Computed values

Within DFT (r2SCAN), gallium phosphide is found to have a V/N of 20.3 A^3/atom. Experimentally, it has a volume of 20.24 Å³/atom (diffraction).